Calculated properties

compound & symmetry & case & functional & remark & result & experimental value \\
\hline
wurtzite HgTe & - & fixed CdTe cell & DFT-PBEsol & - & lowest zone-centre optic mode frequency (negative when imaginary) 15.85 1/cm & - \\
La$_{2}$Sc$_{2}$HfZrPt$_{4}$ & #21 & - & DFT (r2SCAN) & - & electronic DOS in a window of about ±0.2 eV centered on the Fermi energy 0.771 states/eV per atom; arithmetic mean of the Voigt and Reuss shear moduli 27.82 GPa; VRH Young's modulus 77.08 GPa; Poisson's ratio ν$_{H}$ in the Hill approximation 0.385; longitudinal sound velocity v$_{l}$ (polycrystalline) 3.816 km s⁻¹; polycrystalline transverse sound velocity 1.649 km s⁻¹ & - \\
Cd2Hg3ZnS6 & Cm & - & DFT (r2SCAN) & doubtful & formation energy per atom -0.51 eV atom⁻¹ & - \\
CsGeN & #129 & - & hybrid DFT (HSE06) & doubtful & formation energy per atom 0.25 eV atom⁻¹ & - \\
CaSn$_{2}$ & #166 & - & PET-MAD-S 1.6 (machine-learned potential) & - & average volume per atom 31.7 Å³ per atom & - \\
Ag2Cr3NbS8 & R-3m & spins 120° order & DFT-PBEsol & - & average distance from each atom to its closest neighbor 2.393 Å & - \\
LaAg2Sn2 & I4/mmm & - & PET-OMat-S (machine-learned potential) & - & formation energy per atom -0.45 eV atom⁻¹ & - \\
FePtNi$_{4}$ & #12 & - & BEEF-vdW & - & net magnetization 0.94 μB per atom & - \\
CrCu5 & P4/mmm & - & DFT (r2SCAN) & not the ground state; doubtful & formation energy per atom 0.18 eV atom⁻¹ & - \\
Ta4Hf5 & P-3m1 & - & WC & - & electronic DOS in a window of about ±0.2 eV centered on the Fermi energy 1.319 states/eV per atom & - \\
PbS & I4/mmm & - & DFT (LDA) & - & arithmetic mean of the Voigt and Reuss shear moduli 35.34 GPa; VRH Young's modulus 90.06 GPa; Poisson's ratio ν$_{H}$ in the Hill approximation 0.274 & PbS (Fm-3m): shear modulus = 34.3 GPa (treated as isotropic solid), Poisson's ratio = 0.276 (isotropic average of measured elastic constants); PbS (rock salt, Fm-3m): Young's modulus = 70.2 GPa (ultrasonic sound velocity) \\
CaCd$_{2}$S$_{3}$ & #12 & fixed CaMg$_{2}$S$_{3}$ cell & hybrid DFT (HSE06) & - & polycrystalline transverse sound velocity 2.921 km s⁻¹; elastic-constant Debye temperature T$_{D}$ 362.7 K & - \\